Calculated properties

Calculations on rock-salt cadmium(II) selenide (-1.5% uniaxial strain along [001]) with HSE (remark: doubtful) yield a calculated energy band gap of 0.3 eV. In the lab, unstrained CdSe (phase not stated) shows a band gap of 1.74 eV (direct, approximate). With AM05, we obtain for tetragonal FeAlGe (P4₂/mmc, #131) a calculated energy band gap of 0.0 eV. With GGA-PBEsol, we obtain for cubic Ba₂IrO₆ (Fm3̄m, #225) (+4.5% biaxial strain in the (110) plane) a calculated energy band gap of 0.0 eV. With CAM-B3LYP+SOC, we obtain for C4H6N2Te2Ge (Pmmn) a calculated energy band gap of 6.2 eV. Calculations on tetragonal RuTiTaO₆ (P4₂nm, #102) (-1% biaxial strain in the (001) plane) with HSE yield a calculated energy band gap of 1.7 eV. With HSE, we obtain for trigonal Sn₂Pb₁₃Si (P3m1, #156) a calculated energy band gap of 0.0 eV. Calculations on trigonal Al₂TeO₆ (P3̄1m, #162) (+3% biaxial strain in the (11-20) plane, other dimensions held) with HSE yield a calculated energy band gap of 3.0 eV. With GGA-PBEsol, we obtain for cubic Co₇Au (Fm3̄m, #225) (on the lattice of Co7Cu) a calculated energy band gap of 0.0 eV. Calculations on tetragonal Li₂TlGaSe₄ (I4̄2m, #121) (+4.5% shear strain between [001] and [110]) with r2SCAN0 yield a calculated energy band gap of 2.3 eV. Calculations on cubic UCo₄Sn (F4̄3m, #216) (+1% uniaxial strain along [111]) with r²SCAN yield a calculated energy band gap of 0.0 eV. Calculations on tetragonal Co₃Cu₅ (P4/mmm, #123) with HSE yield a calculated energy band gap of 0.0 eV. Calculations on C9H7As3 (P-1) with LDA yield a calculated energy band gap of 0.8 eV. With RS-DDH, we obtain for monoclinic CdSnGeO₅ (C2/c, #15) a calculated energy band gap of 4.0 eV. Calculations on triclinic C₁₈H₄F₄N₄S₄ (P1̄, #2) with HSE06+D3 yield a calculated energy band gap of 2.0 eV. Calculations on Heusler TiFe₂Ga (+1.5% biaxial strain in the (001) plane, other dimensions held) with r²SCAN (remark: doubtful) yield a calculated energy band gap of 0.0 eV. Calculations on PbP (P-3m1) with HSE06+D3(BJ) yield a calculated energy band gap of 0.0 eV. Calculations on monoclinic ordered Hg₀.₈Zn₀.₂Se₀.₂Te₀.₈ (Cm, #8) with r²SCAN yield a calculated energy band gap of 0.0 eV. Calculations on rhombohedral VMo₂C₂ (R3̄m, #166) with SCAN+rVV10 yield a calculated energy band gap of 0.0 eV. Calculations on Fe5Al3 (Immm) with PBEsol+DMFT yield a calculated energy band gap of 0.0 eV. Calculations on cubic Cs₂LiScCl₆ (Fm3̄m, #225) with r²SCAN yield a calculated energy band gap of 4.3 eV. With LAK, we obtain for orthorhombic elemental tantalum (Cccm, #66) a calculated energy band gap of 0.0 eV. As measured, Ta (phase not stated) has a band gap of 0 eV (a metal, no gap). With HSE, we obtain for orthorhombic Ca₈Pd₅AuZn₂ (Fmm2, #42) (Fmm2 order with 17% unlike pairs) a calculated energy band gap of 0.0 eV. Calculations on rhombohedral Ca₂RhPt₃ (R3̄m, #166) with GGA-PBEsol yield a calculated energy band gap of 0.0 eV. With LDA, we obtain for orthorhombic ordered Cd₀.₂Mg₀.₈S₀.₄Se₀.₆ (Imm2, #44) a calculated energy band gap of 1.9 eV. With HSE, we obtain for monoclinic ordered Cs₁.₅K₀.₅AgSb (Pm, #6) a calculated energy band gap of 1.6 eV. Calculations on tetragonal indium mononitride (P4₂/mnm, #136) (-1% biaxial strain in the (001) plane) with TM yield a calculated energy band gap of 0.0 eV. In the lab, unstrained InN (P63mc) shows a band gap of 0.7 eV (approximate). Calculations on ζ′-Au₅Sn (-1.5% biaxial strain in the (0001) plane) with HSE yield a calculated energy band gap of 0.0 eV. Experiment gives unstrained Au5Sn (R32) a band gap of 0 eV (a metal, no gap). Calculations on scheelite-type scandium orthovanadate with GGA-PBEsol yield a calculated energy band gap of 2.3 eV. When ScVO4 (I41/amd) is measured, the optical gap is 3.49 eV (77 K, lowest band of the luminescence excitation spectrum). Calculations on rhombohedral Co₂Al₂Cu (R3m, #160) with PBEsol+DMFT yield a calculated energy band gap of 0.0 eV. With mTASK, we obtain for tetragonal Ga₃BP₄ (I4̄2m, #121) (I-42m order) a calculated energy band gap of 2.0 eV. Calculations on orthorhombic Ag₂SbGaTe₄ (Ama2, #40) with HSE yield a calculated energy band gap of 0.2 eV. Calculations on Ag5Al4 (P-1) with v2-sregTM yield a calculated energy band gap of 0.0 eV.